compound	space group	system	theory	remark	result	experiment
ScPt2	I41/amd	-	DFT (r2SCAN)	-	magnetic moment 0.00 μB/atom	-
murdochite-type Ni6MnO8	Fm-3m	-	r2SCAN+U	the magnetic order is undecided	largest atomic moment 2.67 μB; magnetisation 0.24 T; lead of parallel spins over the best other order -93 meV per magnetic atom	-
Li2Sr3GeTe2	P-3m1	-	hybrid DFT (HSE06)	-	calculated band gap 0.19 eV	-
Rh3Ga4 intermetallic	P4/mmm	(101) facet	r2SCAN+rVV10	-	surface energy 1.55 J/m2	-
RuIrSiP	P21/c	(100) facet	DFT (r2SCAN)	on (100), O next to Ir and Ru, H to P	energy of H2O's fragments side by side in r2SCAN 0.11 eV	-
W2CoSn intermetallic	I4/mmm	-	DFT (r2SCAN)	-	volume 16.9 Å³/atom	-
SrH2S4	P21	-	rev-vdW-DF2	-	density 2.76 g/cm³; energy above competing phases 46 meV/atom	-
211 MAX phase Ti2AlC	-	-	DFT (r2SCAN)	-	bulk modulus 147 GPa	bulk modulus = 144 GPa (polycrystal, ultrasonic speeds of sound)
chalcopyrite MgSiAs2	-	-	a fit to the RPA's screening (on r2SCAN's bands)	-	inverse range of the screening 1.16 Å⁻¹	-
Zr3In intermetallic	Pm-3n	(111) facet	DFT (r2SCAN)	-	work function 3.64 eV	-
Ga2AsTe	P-3m1	-	r2SCAN+rVV10	-	density 5.35 g/cm³; energy above competing phases 35 meV/atom; cohesive energy 3.29 eV/atom	-
hafnium zirconium germanide HfZr2Ge	P42/n	-	DFT (r2SCAN)	-	volume 20.8 Å³/atom	-